formula  symmetry  system  theory  V/N [Å³ per atom]  experimental value
wurtzite-derived Zn2PN3  -  under biaxial strain of -1% in the (010) plane  r2SCAN  10.3  -
Au4ZrS4  I-42m  -  HSE06  22.9  -
tetragonal silver aluminium sulfide  P-4m2  at 1.5 gigapascals  PBEsol  20.3  AgAlS2 (P3m1) at ambient pressure: volume 18.14 Å³/atom (diffraction)
SnReS4  Cm  -  optB88-vdW  21.1  -